When rubidium metavanadate (Pbcm, orthorhombic) is calculated with r2SCAN, the field gradient Vzz (Rb) is -3.38 ×10²¹ V/m², the field gradient's asymmetry (Rb) is 0.80, the quadrupole coupling size (Rb) is 10.9 MHz, the highest NQR line (Rb) is 6.02 MHz, the field gradient Vzz (V) is -3.99 ×10²¹ V/m² and the field gradient's asymmetry (V) is 0.95. In experiments on it, the field gradient asymmetry is 0.748 (for Rb, by nuclear magnetic resonance, on a single crystal) and the quadrupole coupling is 9.69 MHz (for Rb, for ⁸⁷Rb, by nuclear magnetic resonance, on a single crystal).

When Rb3NaZn2F8 (P-3m1) is calculated with r2SCAN, the field gradient Vzz (Na) is -0.75 ×10²¹ V/m², the field gradient's asymmetry (Na) is 0.00, the quadrupole coupling size (Na) is 1.87 MHz, the highest NQR line (Na) is 0.937 MHz, the field gradient Vzz (Zn) is -4.21 ×10²¹ V/m² and the field gradient's asymmetry (Zn) is 0.00.